PBEsol+D3(BJ) run on Mg₂AsN₃ (space group Cmc2₁) finished: V/N = 11.8 Å3/atom
PBEsol run on Ca4Bi6O13 (space group Amm2), at 5 GPa finished: V/N = 15.0 Å3/atom
HSE06 run on In4PN2Sb (space group Pm) finished: V/N = 21.5 Å3/atom
HSE06 run on Ga3NPSb (space group P3m1) finished: V/N = 19.8 Å3/atom
HISS run on Ta₃Tl (space group P4/mmm), at 1.5 GPa finished: V/N = 18.6 Å3/atom
MACE-MPA-0 (machine-learned potential) run on TlTeS (space group Cmcm), at 4.5 GPa finished: V/N = 25.2 Å3/atom
PET-MAD-S 1.6 (machine-learned potential) run on KICl₂ (potassium dichloroiodate) (space group C2/c) finished: V/N = 37.7 Å3/atom; vs measured: KICl2 (P21/c): volume 33.47 Å³/atom (diffraction)
LDA run on Mn₂SnS₄ (space group Cmmm) finished: V/N = 18.1 Å3/atom
HSE06 run on YAu₂Al₂ (space group I4/mmm) finished: V/N = 19.8 Å3/atom
PBEsol run on ordered In₀.₂₅Ga₀.₇₅As (space group Amm2) finished: V/N = 25.4 Å3/atom
OFR2 run on In7Sn2 (space group P-31m), +1.6% biaxial strain in the (11-20) plane finished: V/N = 26.3 Å3/atom
r²SCAN+rVV10 run on V₂MoTi (space group Immm) finished: V/N = 14.5 Å3/atom
vdW-DF3-opt2 run on TaBiO₅ (space group P4/n) finished: V/N = 13.8 Å3/atom
MS-B86bl run on AgAlSiSe4 (space group I-4), +1% uniaxial strain along [001] finished: V/N = 25.5 Å3/atom
SevenNet-l3i5 (machine-learned potential) run on B₂NP (space group R3m), +1.5% biaxial strain in the (0001) plane finished: V/N = 8.5 Å3/atom
TPSS run on MgTiRuIr (space group F-43m) finished: V/N = 14.6 Å3/atom
PET-MAD-S 1.6 (machine-learned potential) run on Al4GaNPAs3 (space group Cm) finished: V/N = 19.5 Å3/atom
HSE06 run on ordered VW₀.₅Mo₀.₅ (space group Fm3̄m) finished: V/N = 14.2 Å3/atom
r²SCAN run on BeCdZn₄S₂TeSe₃ (space group P1) finished: V/N = 22.4 Å3/atom
LDA run on BeZnSe₂ (space group R3m) finished: V/N = 19.0 Å3/atom
vdW-DF-cx run on CuHf2Bi3 (space group P-4m2) finished: V/N = 23.4 Å3/atom
PET-OMAD-S (machine-learned potential) run on cubic silicon diarsenide finished: V/N = 18.3 Å3/atom; vs measured: volume 18.21 Å³/atom (diffraction)
SevenNet-l3i5 (machine-learned potential) run on B₃AlN₃As (space group Amm2), at 1.5 GPa finished: V/N = 9.2 Å3/atom
PET-OMat-S (machine-learned potential) run on Sr₂Ru₄Si₃Ge (space group Amm2) finished: V/N = 18.8 Å3/atom
r²SCAN run on SrCdCu2As2 (space group P-3m1) finished: V/N = 19.7 Å3/atom
HSE06 run on ScAuC₂ (space group Amm2) finished: V/N = 13.8 Å3/atom
HSE06 run on ordered MgS₀.₂₅Se₀.₇₅ (space group Amm2) finished: V/N = 25.4 Å3/atom
MACE-MPA-0 (machine-learned potential) run on Cu2MgSiS2Te2 (space group Fmm2) finished: V/N = 23.4 Å3/atom
r²SCAN run on Ga₃PAs₂ (space group I4̄m2), +1.2% biaxial strain in the (001) plane finished: V/N = 22.2 Å3/atom
r²SCAN+SOC run on SnS₂ (tin disulfide) (space group I4/mcm) finished: V/N = 22.6 Å3/atom
r²SCAN+D3(BJ)-ATM run on Ba4Pt2ZnCuSb4 (space group Imm2), -1% uniaxial strain along [001] finished: V/N = 29.5 Å3/atom
optB86b-vdW run on Mg₂SbN (space group R3̄m) finished: V/N = 16.8 Å3/atom